First-principles data

| Compound | Space group | System | Method | Remark | Highest optical phonon frequency at Γ [cm⁻¹] | measured |
|---|---|---|---|---|---|---|
| ordered Si0.5Ge0.5 | Imm2 | under biaxial strain of -0.8% in the (001) plane | Tersoff (force field) | without LO-TO splitting | 518 | Si0.5Ge0.5 (diamond-type random alloy, Fd-3m): highest zone-centre phonon = 490 cm⁻¹ (film, 300 K, Raman scattering) |
| Ti3Cu4 | I4/mmm | - | EAM (force field) | doubtful: it relaxed to a cell whose proportions differ from the given one's by over 8%; without LO-TO splitting | 275 | - |
| Ba3Ti2S7 | I4/mmm | at p = 2 GPa | r²SCAN | without LO-TO splitting | 340 | - |
| RbCsI2O6 | Pm | - | r²SCAN | without LO-TO splitting | 798 | - |
| TaNbWMo | I4/mmm | - | HSE06 | without LO-TO splitting | 254 | - |
| Ba2LuPO6 | Fm-3m | - | vdW-DF2 | without LO-TO splitting | 666 | - |
| BaHSI | P63mc | - | HSE06 | without LO-TO splitting | 2718 | - |
| RuCuGaAl | F-43m | - | PBEsol | without LO-TO splitting | 295 | - |
| ordered Mg0.75Cd0.25O | P4/nmm | - | SevenNet-0 (machine-learned potential) | without LO-TO splitting | 597 | - |
| B2NP | P-4m2 | at p = 2 GPa | PBEsol | without LO-TO splitting | 918 | - |
| YFe2Ga2C | P4/mmm | under biaxial strain of +3% in the (001) plane | PET-OMat-S (machine-learned potential) | without LO-TO splitting | 418 | - |
| magnesium cyanamide (MgCN2) | I-42d | - | PBEsol | without LO-TO splitting | 2128 | - |
| ZnSnS3 | R-3 | - | rVV10 | without LO-TO splitting | 332 | - |
| GeCl3 | R-3 | - | PET-OMAD-S+D3(BJ) (machine-learned potential) | without LO-TO splitting | 421 | - |
| Ca2LaTaO6 | C2/m | - | MACE-MPA-0 (machine-learned potential) | without LO-TO splitting | 733 | - |
| MgBe5S2Te4 | P3m1 | +3% uniaxial strain along [0001], other dimensions held | HSE06 | without LO-TO splitting | 587 | - |